DFT results

Q: What does PBE+U give for Eu2Mg7F18 in P-1?
A: The largest spin moment on one atom is 6.740 μB.

Task: estimate the HSE06@PBE result for ordered InCl0.25Br0.75 in Cmmm.
Answer: calculated smallest direct gap 1.644 eV

Task: estimate the DFT-LDA result for In3Cu5O4 in C2/m.
Answer: density of states within about 0.4 eV of the Fermi level 0.203 states/eV per atom

Q: What does DFT-LDA give for MnFe in Pm-3m (remark: without LO-TO splitting)?
A: The top optical phonon is 243 cm-1.

Q: What does MACE-MPA-0+D3(BJ) (machine-learned potential) give for Hf2ZrTiO8 in P-42m (under uniaxial strain of -1.6% in the [100] direction)?
A: The energy relative to the unstrained cell is 3.040 meV/atom and the uniaxial stress, positive in tension is -5.718 GPa.

Q: What does PET-OMAD-S (machine-learned potential) give for TiMoN2 in P4/mmm?
A: The lowest optical phonon at the zone centre (negative if imaginary) is -265.3 cm⁻¹.

Q: What does PET-OMAD-S (machine-learned potential) give for alpha-elemental tin in Fd-3m (under uniaxial strain of +0.8% in the [001] direction)?
A: The volume is 34.9 Å³/atom.
As measured, unstrained Sn (Fd-3m) has a volume of 34.19 Å³/atom (diffraction).

Task: estimate the r²SCAN+D3(BJ) result for Be4I5Br3 in P1 (at 1 GPa) (remark: doubtful).
Answer: mean electron mass 0.49 m_e

Task: estimate the PET-MAD-S 1.6 (machine-learned potential) result for ZnSiN2 (zinc silicon nitride) in P3m1.
Answer: shear modulus (Hill average) 103.9 GPa, Young's modulus (Hill average) 262.3 GPa, energy relative to the Pna21 structure 320.3 meV/atom, Poisson's ratio (Hill average) 0.263, longitudinal speed of sound in a polycrystal 8.172 km/s and transverse speed of sound in a polycrystal 4.636 km/s

Q: What does DFT-LDA give for K3Cl2I in P-6m2 (under 6 GPa)?
A: The volume is 26.4 Å³/atom.

Q: What does GGA-PBE give for Li2NCl in P-6m2?
A: The energy of formation is -1.02 eV/atom.

Q: What does rev-vdW-DF2 give for In2B2N3As in R3m (under 1 GPa)?
A: The density of states within about 0.2 eV of the Fermi level is 0.192 states/eV per atom.

Task: estimate the PBE+U result for GdNi9Sn4 in I4/mcm.
Answer: energy of formation -0.25 eV/atom

Task: estimate the GW (G₀W₀@PBEsol) result for ordered Ge0.5Si0.5C in P3m1.
Answer: calculated smallest direct gap 4.790 eV

Q: What does GGA-PBE give for ordered In0.5Ga1.5O3 in Cm ((001)-plane biaxial strain: +4.5%)?
A: The longest distance from Ga to its first shell of neighbours is 2.263 Å and the strain normal to the (001) plane is -2.351 %.

Q: What does GGA-PBEsol give for rock-salt stannous telluride ((0001)-plane biaxial strain: +0.75%)?
A: The lowest optical phonon at the zone centre (negative if imaginary) is 21.45 cm⁻¹.